DFT results

## Cs1 Fe2 P1 Te1 in #107
r2SCAN meta-GGA results
formation energy per atom: -0.47 eV/atom

## TiMn2Be in Fm-3m
r2SCAN meta-GGA results
formation energy per atom: -0.04 eV/atom

## B2 NiAl in Pm-3m
r2SCAN meta-GGA results
formation energy per atom: -0.68 eV/atom
expt.: formation enthalpy -0.6141 eV/atom (β)

## rock-salt manganous oxide
r²SCAN+U results
formation energy per atom: -1.97 eV/atom
expt.: formation enthalpy -385 kJ/mol, or -2 eV/atom (cubic, 298 K)

## copper nickel oxide (CuNi<sub>3</sub>O<sub>4</sub>) in #139
r2SCAN meta-GGA results
formation energy per atom: -1.00 eV/atom

## manganese iron platinum nitride (MnFe<sub>6</sub>PtN<sub>2</sub>) in #139
r2SCAN meta-GGA results
formation energy per atom: -0.21 eV/atom

## calcium cobalt bromide (Ca<sub>2</sub>Co<sub>15</sub>Br<sub>2</sub>) in #147
r2SCAN meta-GGA results
formation energy per atom: -0.28 eV/atom

## Fe<sub>5</sub>Co<sub>4</sub>Rh intermetallic in #123
r2SCAN meta-GGA results
formation energy per atom: -0.21 eV/atom

## C1 Ca4 Mn4 Si3 in #99
r2SCAN meta-GGA results
formation energy per atom: -0.33 eV/atom

## MnP in Fm-3m
r2SCAN meta-GGA results
formation energy per atom: -0.46 eV/atom
expt.: MnP (Pnma): formation enthalpy -96.3 kJ/mol (powder)

## LaCoO2F in Pnma
r2SCAN meta-GGA results
formation energy per atom: -2.81 eV/atom

## As1 O1 Y1 Zn1 in #166
r2SCAN meta-GGA results
formation energy per atom: -2.03 eV/atom